{"compound": "CoNbB", "space_group": "P-62m", "method": "the RPA on formation and cohesion (on r2SCAN's orbitals)", "remark": "from ferromagnetic hcp Co", "formation energy by the RPA [eV per atom]": -0.54}
{"compound": "Sn2ZrSe6", "space_group": "P-31m", "method": "r2SCAN+rVV10", "density [g/cm³]": 5.56, "energy above competing phases [meV/atom]": 75, "cohesive energy [eV/atom]": 3.98}
{"compound": "Mo5CrTbS8", "space_group": "P1", "method": "r²SCAN", "formation energy [eV per atom]": -1.04}
{"compound": "TaCoLiS3", "space_group": "P3m1", "method": "r2SCAN+rVV10", "volume [Å³ per atom]": 16.1}
{"compound": "TlCuFe2Se2S2", "space_group": "I-4m2", "method": "r²SCAN", "largest atomic moment [μB]": 3.38, "magnetisation [T]": 0.00, "lead of parallel spins over the best other order [meV per magnetic atom]": -417.9}
{"compound": "Fe2O(AsO4)", "space_group": "C2/m", "method": "r2SCAN+U", "magnetic moment [μB per atom]": 0.00}
{"compound": "Pd3Fe2", "space_group": "Cmcm", "method": "r²SCAN", "magnetic moment [μB per atom]": 1.51}
{"compound": "Ti2MnF9", "space_group": "P-3m1", "method": "r²SCAN", "formation energy [eV per atom]": -3.48}
{"compound": "SrC2", "space_group": "C2/m", "experiment": "SrC2 (tetragonal, I4/mmm): formation enthalpy -84.5 kJ/mol, or -0.292 eV/atom (298 K)", "method": "r2SCAN+rVV10", "formation energy [eV per atom]": -0.14}
{"compound": "Mo3N4", "space_group": "C2/m", "method": "r²SCAN", "volume [Å³ per atom]": 10.2}
{"compound": "CoScGe", "space_group": "Pnma", "method": "r²SCAN", "volume [Å³ per atom]": 15.4}
{"compound": "ZrSnSiO6", "space_group": "Imma", "method": "r2SCAN+rVV10", "magnetic moment [μB per atom]": 0.00}
{"compound": "WMgNa4O6", "space_group": "C2", "method": "r2SCAN+rVV10", "bulk modulus [GPa]": 95}
{"compound": "Al2CoS4", "space_group": "I-42m", "method": "r2SCAN+rVV10", "largest atomic moment [μB]": 2.34, "magnetisation [T]": 0.00, "lead of parallel spins over the best other order [meV per magnetic atom]": -7.2}
{"compound": "Ni15S32", "space_group": "C2/m", "method": "r²SCAN", "formation energy [eV per atom]": -0.39}
{"compound": "MnAu6Zn", "space_group": "Cmcm", "method": "r²SCAN", "magnetic moment [μB per atom]": 0.00}
{"compound": "HfCu4O4", "space_group": "P-3m1", "method": "r²SCAN", "formation energy [eV per atom]": -1.30}
{"compound": "alpha-CaF2", "experiment": "band gap 12.5 eV", "method": "an optimally tuned hybrid", "calculated band gap [eV]": 12.57}
{"compound": "Cu2BaS2", "space_group": "I41/amd", "method": "r²SCAN", "shear modulus [GPa]": 12, "Young's modulus [GPa]": 34}
{"compound": "Ni8CrSi2", "space_group": "Immm", "system": "double counting: fixed, bands: pbesol, kelvin: 600", "method": "PBEsol+DMFT at 600 K with a fixed double counting, paramagnetic", "paramagnet's gap by DMFT [eV]": 0.0, "paramagnet's largest lasting local moment along one axis by DMFT [μB]": 2.03, "largest instantaneous local moment along one axis by DMFT [μB]": 2.78}
{"compound": "Cr3GeC", "space_group": "Cmcm", "system": "double counting: fixed, bands: pbesol, kelvin: 600", "method": "PBEsol+DMFT at 600 K with a fixed double counting, paramagnetic", "paramagnet's gap by DMFT [eV]": 0.0, "mass enhancement by DMFT": 1.69, "electronic heat capacity coefficient γ by DMFT, per formula unit [mJ/(mol K²)]": 24.2, "paramagnet's largest lasting local moment along one axis by DMFT [μB]": 0.79, "largest instantaneous local moment along one axis by DMFT [μB]": 2.11}
{"compound": "NaCa6Ni3O12", "space_group": "C2", "method": "r2SCAN+U", "largest atomic moment [μB]": 1.95, "magnetisation [T]": 0.00, "lead of parallel spins over the best other order [meV per magnetic atom]": -2}
{"compound": "CuSe", "space_group": "P-3m1", "experiment": "CuSe (P63/mmc): volume 19.31 Å³/atom (diffraction)", "method": "r²SCAN", "volume [Å³ per atom]": 19.7}
{"compound": "HgWI6", "space_group": "P-1", "method": "HSE06+D3", "formation energy [eV per atom]": -0.14}